Simulation summary

We ran PET-OMAD-S (machine-learned potential) on BaCaCdSb2 (Cmc21) and found that its lowest Γ-point phonon frequency excluding acoustic modes (imaginary reported as negative) is 47.85 cm⁻¹.

We ran rVV10 on C18H18Br2N2O2 (P-1) (remark: without LO-TO splitting) and found that its highest Γ-point phonon frequency is 3306 cm⁻¹.

We ran r2SCAN meta-GGA on HfNbCS (P3m1) and found that its enthalpy of formation is -1.3 eV per atom.

We ran PET-OMat-S (machine-learned potential) on TiNbSb (titanium niobium antimonide) (I4mm) and found that its bulk elastic modulus is 132 GPa.

We ran mTASK on D019 Fe3Ga (P63/mmc) (spins parallel) and found that its net magnetization is 1.9 μB per atom.

When Mo4IrRhCo2 intermetallic (P4/mmm) is calculated with DFT-LDA, the computed band gap is 0.0 eV.

We ran PBEsol+U on anatase TiO2 (I41/amd) (-2% biaxial strain in the (001) plane) and found that its volume per atom is 11 Å³ per atom. Measurements on unstrained TiO2 (I41/amd) find a volume of 11.37 Å³/atom (298 K, diffraction).

When KSnS2 (potassium tin sulfide) (R-3m) is calculated with DFT (PBEsol), the volume per atom is 25 Å³ per atom. Measurements on it find a volume of 24.89 Å³/atom (diffraction).

When Sc5YN6 (P4/mmm) is calculated with DFT (PBEsol), the enthalpy of formation is -2.0 eV per atom.

When NiAgSn2 (P21/m) (-4.5% uniaxial strain along [010]) is calculated with BLYP, the mean density of states in a window of roughly ±0.2 eV centred on EF is 0.373 states/eV per atom.

When Zr5Mn3 intermetallic (P4/mmm) is calculated with PET-OMat-S (machine-learned potential), the Voigt–Reuss–Hill shear modulus is 20.38 GPa, the aggregate Young's modulus Y (VRH) is 57.34 GPa, the C11 is 205.7 GPa, the C12 is 61.39 GPa, the C13 is 66.43 GPa and the C33 is 137.4 GPa.

We ran WC on LiAlO2 (lithium aluminum oxide) (P63/mmc) and found that its direction-averaged hole mass mh (harmonic mean) is 1.170 mₑ.

We ran HSE06 hybrid DFT on In6WO12 (indium tungsten oxide) (R-3) (-0.75% biaxial strain in the (11-20) plane) and found that its unit cell dimension a is 9.482 angstrom, its lattice parameter c is 8.882 angstrom, its density is 7.611 g/cc, its mean distance to the closest neighbouring atom is 2.015 angstrom, its shortest In–X distance (X in the first shell) is 2.067 angstrom and its longest center-to-vertex distance in the In coordination polyhedron is 2.304 angstrom. In experiments on unstrained In6WO12 (R-3), a = 9.494, c = 8.952 Å.

When Ba4O3 (barium oxide) (R-3m) (at 4 GPa) is calculated with HSE06 hybrid DFT, the computed band gap is 0.0 eV.

When Na5HF4 (C2/m) is calculated with HSE06 hybrid DFT, the unit cell dimension a is 10.95 angstrom, the cell parameter along the b axis is 3.302 angstrom, the lattice parameter c is 8.088 angstrom, the density is 2.505 g/cc, the mean distance to the closest neighbouring atom is 2.320 angstrom and the angle β between the conventional lattice vectors a and c is 119.5 °.

We ran PET-OMAD-S (machine-learned potential) on Sc4CSeS2 (Cccm) and found that its volume per atom is 17 Å³ per atom.